At the PBE level, NbLi2AsO6 [No. 148] (on the lattice of Li2NbSbO6) shows a calculated band gap of 1.77 eV.

At the GW (G0W0 from PBE) level, AlGa2P3 [No. 156] (-1% uniaxial strain along [0001]) shows a calculated band gap of 2.14 eV.

According to PBE0@PBE, MgZnS2 [R3m] has a calculated band gap of 4.33 eV.

In experiments on Mg0.5Zn0.5O (alloy), the band gap is 4.5 eV (film). At the PBEsol level, ordered Mg0.5Zn0.5O [No. 115] (+3.6% shear strain between [100] and [001]) shows a calculated band gap of 1.97 eV.

At the PBE level, a sheet of In2Ga4Se3S3 (+3% uniaxial strain along a shortest lattice vector) shows a calculated band gap of 1.77 eV.

In the lab, LiNbO3 (R3c) shows a band gap of 4.0 eV (approximate value). According to PBE, LN (LiNbO3) [No. 160] has a calculated band gap of 2.81 eV.

According to PBE, YInSc2O6 [R32] (at 16 GPa) has a calculated band gap of 2.39 eV.

At the RPBE level, MoSnO4F2 [No. 47] shows a calculated band gap of 0.00 eV.

Experiment gives MoSr2O4 (I4/mmm) at ambient pressure a band gap of 0 eV (a metal, no gap). According to PBE, layered perovskite MoSr2O4 (at 2 GPa) has a calculated band gap of 0.00 eV.

According to HSE06@PBE, Lu2InGaO6 [P-6m2] has a calculated band gap of 3.75 eV.

According to HSE06, Cr4MgSe8 [No. 160] has a calculated band gap of 0.00 eV.

According to HSEsol, FeNaS2 [No. 92] has a calculated band gap of 2.10 eV.

In the lab, unstrained SrSnO3 (Pnma) shows a band gap of 4.0 eV (approximate value). According to GW (G0W0 from PBE), cubic strontium stannate (on the lattice of CaSnO3) has a calculated band gap of 3.65 eV.

According to PBE, an atomically thin sheet of TiZrSe2Te2 (+1.5% biaxial strain in its plane) has a calculated band gap of 0.00 eV.

According to PBEsol, ordered Ta1.5Nb0.5O5 [No. 25] (+1% biaxial strain in the (100) plane) has a calculated band gap of 1.61 eV.

In the lab, unstrained Ni2Ca (Fd-3m) shows a band gap of 0 eV (a metal, no gap). According to PBE, cubic Laves phase Ni2Ca (-1.2% biaxial strain in the (001) plane) has a calculated band gap of 0.00 eV.

At the PBE level, ordered W0.5Mo0.5O3 [No. 25] shows a calculated band gap of 0.20 eV.

At the PBE level, HfNiBaO4 [No. 107] shows a calculated band gap of 0.00 eV.

At the HSEsol level, Sc3In2N5 [R-3m] shows a calculated band gap of 2.28 eV.

At the HSE06@PBE level, Zr2LaNaO6 [No. 44] shows a calculated band gap of 5.69 eV.

According to PBE, CdZnS2 [P3m1] (-2.4% biaxial strain in the (10-10) plane) has a calculated band gap of 1.21 eV.

According to PBEsol, Zn6ZrSrGe3 [No. 174] has a calculated band gap of 0.00 eV.

According to SCAN, LiNa2S3 [No. 38] has a calculated band gap of 0.95 eV.

At the HSE06@PBE level, Zn2InAlO5 [P63/mmc] (+1% biaxial strain in the (0001) plane) shows a calculated band gap of 3.38 eV.

At the PBE+D3(BJ) level, PtHfSe4 [No. 10] (+1.2% biaxial strain in the (100) plane) (remark: doubtful: the gap is so narrow that the bands may be crossed or inverted) shows a calculated band gap of 0.02 eV.

According to MS2, ordered Hf0.75Ti0.25O2 [No. 215] has a calculated band gap of 3.84 eV.

According to HSE06@PBE, WSn2O5 [No. 12] (on the lattice of Pb2WO5) has a calculated band gap of 3.28 eV.

At the HSE06 level, Co2OS [No. 115] (no spin) shows a calculated band gap of 0.00 eV.

According to LDA+U, Ti2AlAuO6 [No. 25] (at 10 GPa) has a calculated band gap of 0.91 eV.

At the r2SCAN level, Mn2Co3Fe3 [No. 47] (on the lattice of Fe3Co3Pt2) shows a calculated band gap of 0.00 eV.

At the PBE0@PBE level, Ta3SbO10 [No. 6] shows a calculated band gap of 4.03 eV.

In experiments on unstrained Zn3P2 (P42/nmc), the band gap is 1.5 eV (300 K, direct). At the HSE06@PBE level, alpha-Zn3P2 [P42/nmc] (-2% uniaxial strain along [110]) shows a calculated band gap of 1.01 eV.